DFT results

1. strontianite (SrCO3), on the lattice of CaCO3: PBEsol+D3 me* 1.05 mₑ
2. tetragonal MgTaNbO6 (P-42_1m): DFT-r2SCAN me* 2.06 mₑ
3. trigonal ordered SnS0.5Se1.5 (P-3m1), +1% biaxial strain in the (0001) plane: PBE+D3(BJ) me* 0.28 mₑ
4. AgSbSn2O6 (R3): DFT-PBE me* 0.40 mₑ
5. Y2O3 (R-3c), +0.75% biaxial strain in the (0001) plane: DFT-PBE me* 0.50 mₑ
6. KBiZr2O6 (Pmm2): DFT-r2SCAN (remark: doubtful) me* 1.26 mₑ
7. HfMoO5 (Pmn21): DFT (LDA) me* 1.08 mₑ
8. trigonal ordered Cd0.5Zn0.5Te (P3m1), +0.75% biaxial strain in the (0001) plane: mBJ me* 0.16 mₑ
9. alpha-NaAlO2, +1% uniaxial strain along [1-100], other dimensions held: PBE+D3 me* 0.39 mₑ
10. orthorhombic Pb2In2O5 (Ima2): DFT-r2SCAN me* 0.44 mₑ
11. orthorhombic SrCaAsI (Pmm2), +0.5% biaxial strain in the (001) plane: optB88-vdW me* 0.27 mₑ
12. hexagonal YCl3 (P6_3/m), at 3 GPa: DFT-PBEsol me* 0.92 mₑ
13. rhombohedral ZnSiN2 (R-3m): GLLB-SC me* 0.45 mₑ
14. monoclinic HfZrSn2Se8 (C2), -3% biaxial strain in the (010) plane: DFT-PBE me* 0.57 mₑ
15. Ge3N4 (P31c), +4.5% biaxial strain in the (0001) plane, other dimensions held: DFT (LDA) me* 0.20 mₑ
16. orthorhombic ordered Hf0.25Zr0.75O2 (Amm2): DFT-PBE me* 0.85 mₑ
17. tetragonal HfZrGe2O8 (I-4): DFT (LDA) me* 0.77 mₑ
18. WMoSSe3 (P3m1), +4.5% shear strain between [1-100] and [11-20]: DFT-PBE (remark: doubtful) me* 0.56 mₑ
19. orthorhombic InGa2PAs2 (Imm2): DFT-PBE me* 0.04 mₑ
20. hexagonal ordered InSe0.5S0.5 (P-6m2): DFT (LDA) me* 0.09 mₑ
21. Y2SnSiO7 (Cm), on the lattice of Y2GeSiO7: BLYP+U me* 0.55 mₑ
22. ZnSnO3 (C2/m): DFT-PBEsol me* 0.17 mₑ
23. tetragonal CaPbSn2O6 (P4mm), on the lattice of CaPbTi2O6: DFT-PBEsol me* 0.33 mₑ
24. Tl3BiSbCl9 (P3m1): DFT-PBEsol me* 0.94 mₑ
25. orthorhombic Li2Si2O5 (Ccc2): GLLB-SC me* 0.60 mₑ
26. tetragonal ordered Hf0.5Ti0.5S2 (I-4m2): LAK me* 0.32 mₑ
27. rhombohedral Bi2O2Se (R-3m): PBE+D3(BJ) (remark: doubtful) me* 0.38 mₑ; vs measured: Bi2O2Se (I4/mmm): electron mass = 0.37 m_e (along c)
28. orthorhombic ordered Ge0.25Si0.75O2 (Immm): DFT-r2SCAN me* 0.44 mₑ
29. Pb2GaNbO6 (P4/mmm): DFT-PBE (remark: doubtful) me* 0.43 mₑ
30. monoclinic InGa2P3 (Cm), +1.5% uniaxial strain along [100]: DFT-r2SCAN me* 0.39 mₑ
31. rhombohedral NaLiNb2O6 (R3): DFT-PBE me* 1.58 mₑ
32. Pb2BiTaO6 (Pmm2): r2SCAN+rVV10 me* 0.55 mₑ